Calculated properties

Y4TeSe3F4 (space group No. 8) by DFT-PBEsol → average volume per atom 21.4 Å^3/atom
PdHfBa2O6 (space group No. 225) by PET-OMAD-S (machine-learned potential) → average volume per atom 13.4 Å^3/atom
MgCN2 (space group No. 122) by optB86b-vdW → average volume per atom 13.7 Å^3/atom
3C-SiC, biaxially strained by +4.5% in the (111) plane by DFT-r2SCAN → average volume per atom 11.2 Å^3/atom; vs expt.: unstrained SiC (F-43m): volume = 10.35 Å³/atom (diffraction)
Ga5P2As2Sb (space group No. 119) by DFT-r2SCAN → average volume per atom 22.8 Å^3/atom
AlMn3Cr2 (space group No. 123) by DFT (LDA) → average volume per atom 10.8 Å^3/atom
Sn2Ni (space group No. 225) by MACE-MPA-0 (machine-learned potential) → average volume per atom 21.0 Å^3/atom
rutile VO2, pressure: 5 GPa by SevenNet-l3i5 (machine-learned potential) → average volume per atom 10.1 Å^3/atom; vs expt.: VO2 (P42/mnm) at ambient pressure: volume = 9.77 Å³/atom (diffraction)
Au9Pt2Ni (space group No. 12), biaxially strained by +1.5% in the (001) plane by PET-OMat-S (machine-learned potential) → average volume per atom 17.1 Å^3/atom
TlNa2PO4 (space group No. 121) by HSEsol → average volume per atom 14.2 Å^3/atom
Sn2Au2La (space group No. 139) by MS0 → average volume per atom 24.0 Å^3/atom
PuCs2Cl6 (space group No. 164), biaxially strained by +2.4% in the (11-20) plane by DFT-PBEsol → average volume per atom 32.6 Å^3/atom; vs expt.: unstrained PuCs2Cl6 (P-3m1): volume = 32.26 Å³/atom (diffraction)
In4PSb3 (space group R3m), -3% biaxial strain in the (0001) plane by r2SCAN+SOC → average volume per atom 31.4 Å^3/atom
ScFrS2 (space group No. 194) by PET-MAD-S 1.6 (machine-learned potential) → average volume per atom 26.8 Å^3/atom
SiGe5 (space group No. 115) by PET-OMAD-S (machine-learned potential) → average volume per atom 22.2 Å^3/atom
Ga2InAlS4Se2 (space group No. 1) by DFT-PBEsol → average volume per atom 23.3 Å^3/atom
SnRbH2 (space group No. 5) by r2SCAN+SOC → average volume per atom 29.3 Å^3/atom
Cs3Ag2Cl2Br3 (space group I4/mmm), -2% uniaxial strain along [110] by CHGNet 0.3.0 (machine-learned potential) → average volume per atom 38.6 Å^3/atom
AgMoTiHf (space group No. 99) by DFT-PBEsol → average volume per atom 17.3 Å^3/atom
In2AuAg (space group No. 38) by r2SCAN+SOC → average volume per atom 21.0 Å^3/atom
TaNa3S2Se2 (space group No. 42) by r2SCAN+rVV10 → average volume per atom 24.0 Å^3/atom
FeN (space group No. 139) by HSE03 → average volume per atom 9.5 Å^3/atom; vs expt.: FeN (F-43m): volume = 9.99 Å³/atom (diffraction)
BiMgO3 (space group No. 148), biaxially strained by +2% in the (10-10) plane by HISS → average volume per atom 13.4 Å^3/atom
TiAg2Cs2S4 (space group No. 21) by WC → average volume per atom 26.8 Å^3/atom; vs expt.: TiAg2Cs2S4 (P42/mcm): volume = 27.35 Å³/atom (153 K, diffraction)
CaSr3Br8 (space group No. 139), +3% [001] uniaxial strain by PET-MAD-S 1.6 (machine-learned potential) → average volume per atom 33.5 Å^3/atom
Nb5TiN6 (space group No. 189) by HSEsol → average volume per atom 10.1 Å^3/atom
Ga2SiSe (space group I-42d), +1% biaxial strain in the (100) plane by PBEsol+D3 → average volume per atom 23.3 Å^3/atom
AgAlTe2 (space group Pmn21), +1.6% biaxial strain in the (100) plane by DFT-HSE06 → average volume per atom 31.7 Å^3/atom; vs expt.: unstrained AgAlTe2 (I-42d): volume = 29.31 Å³/atom (diffraction)
Ag3PS4 (space group Pmn21) by DFT-HSE06 → average volume per atom 22.0 Å^3/atom; vs expt.: volume = 21.32 Å³/atom (diffraction)
chalcopyrite ZnGeP2 (space group No. 122), biaxially strained by -1% in the (001) plane by PET-OMat-S+D3(BJ) (machine-learned potential) → average volume per atom 19.5 Å^3/atom; vs expt.: unstrained ZnGeP2 (I-42d): volume = 20.05 Å³/atom (diffraction)
CrGa2 (space group P6/mmm) by SCAN → average volume per atom 15.3 Å^3/atom
CdBeO2 (space group No. 122), pressure: 6 GPa by PBEsol+D3(BJ)-ATM → average volume per atom 9.8 Å^3/atom